Formula & Symmetry & System & Functional & Remark & Result & expt. \\
\hline
Y2Co5As2 & P4/mmm & on the lattice of Y2Co5P2 & PBEsol & - & mean nearest-neighbour distance 2.380 Å; average nearest-neighbor distance at the 4-coordinate As site 2.194 Å & - \\
AgInS2 & P3m1 & - & r2SCAN & without LO-TO splitting & top zone-centre optical mode 337 cm-1 & - \\
ScHSSe & Cmc21, no. 36 & under biaxial strain of +3% in the (010) plane, other dimensions fixed & PET-MAD-S 1.6+D3(BJ) (machine-learned potential) & - & E_strain 13.07 meV/atom; average in-plane stress (tensile positive) 3.032 GPa & - \\
NiIr2Se4 & C2/m, no. 12 & uniaxial strain ε = -1.6% along [001] & PET-OMat-S (machine-learned potential) & - & cell volume per atom 18.6 Å^3/atom & - \\
Li4Zn5 & I4/mmm, no. 139 & - & PET-OMat-S (machine-learned potential) & - & lowest ω_opt(Γ) (< 0 if imaginary) 92.12 cm-1 & - \\
Ca4Ir2RhPtN4 & Fmmm & - & PET-OMat-S (machine-learned potential) & - & cell volume per atom 16.9 Å^3/atom & - \\
Co2AgNi5 & P2 & - & r2SCAN & - & cell volume per atom 11.4 Å^3/atom & - \\
Ti4MnMoNi2 & P4/mmm, no. 123 & - & SevenNet-l3i5 (machine-learned potential) & - & enthalpy of formation -0.37 eV/atom & - \\
ordered Zn0.6Hg0.4S0.2Te0.8 & R3m, no. 160 & - & PBEsol & - & G_VRH 17.38 GPa; VRH-averaged elastic modulus E 46.51 GPa; elastic stiffness c11 70.90 GPa; elastic stiffness c12 35.45 GPa; elastic stiffness c13 32.53 GPa; elastic stiffness c33 88.81 GPa & - \\
CCl4 & Cmc21, no. 36 & - & PBE0 & - & calculated minimum direct energy gap 7.064 eV & - \\
Sr4SeTe3 & Cmmm & -2.4% uniaxial strain along [100] & HSE06 & - & calculated E_g 2.44 eV & - \\
Ti3Pt4Bi4 & I-42m, no. 121 & +1% equibiaxial strain in (100) & PBEsol & - & E_strain 1.656 meV/atom; average in-plane stress (tensile positive) 1.232 GPa & - \\
Na3Cu3As2Se2S6 & P1, no. 1 & - & optB88-vdW & - & calculated minimum direct energy gap 0.780 eV & - \\
NbMnRhAl & F-43m, no. 216 & - & PBEsol & - & enthalpy of formation -0.50 eV/atom & - \\
vacancy-ordered double perovskite Rb2TeCl6 & Fm-3m & - & LDA & - & cell volume per atom 26.6 Å^3/atom & volume 29.66 Å³/atom (diffraction) \\
Al2NP & R3m & - & rev-vdW-DF2 & - & lowest ω_opt(Γ) (< 0 if imaginary) 151.2 cm-1; reflectance at 589 nm 25.13 %; n(589 nm) 3.000; optical constant k at λ = 589 nm 0.170; n(193 nm) 2.191; optical constant k at λ = 193 nm 2.079 & - \\
NaLiRaSnS4 & I-4, no. 82 & lattice parameters set to NaLiRaSnSe4 values & r2SCAN & - & median of the energy distribution of optical transitions 6.329 eV & - \\
InAlSe2 & P4/mmm & - & revTPSS & - & density of states within about 0.2 eV of the Fermi energy 0.451 states/eV per atom; Fermi-surface average of v_F 8.166 10⁵ m/s & - \\
AgAl3Bi2Se2 & P-4m2, no. 115 & - & LDA & - & cell volume per atom 27.1 Å^3/atom & - \\
Mn4NbGa3 & I4/mmm & - & SCAN & doubtful: it includes the strain energy of another functional's geometry & enthalpy of formation -0.21 eV/atom & - \\
FeCo5Li2 & I4/mmm, no. 139 & uniaxial strain ε = -0.8% along [100] & r2SCAN & - & calculated E_g 0.00 eV & - \\
thiourea (CH4N2S) & Pnma, no. 62 & - & r2SCAN+D3(BJ) & - & m_e* 1.45 mₑ & - \\
CaIrCoSi2 & C2, no. 5 & - & r2SCAN & - & mass per unit volume 7.293 g/cc; mean nearest-neighbour distance 2.446 Å; unit-cell parameter a 5.655 Å; b 16.89 Å; cell length c 5.715 Å; cell angle beta (conventional cell) 119.6 deg & - \\
W2TaSe6 & Cm & - & optB88-vdW & doubtful: it includes the strain energy of another functional's geometry & enthalpy of formation -0.63 eV/atom & - \\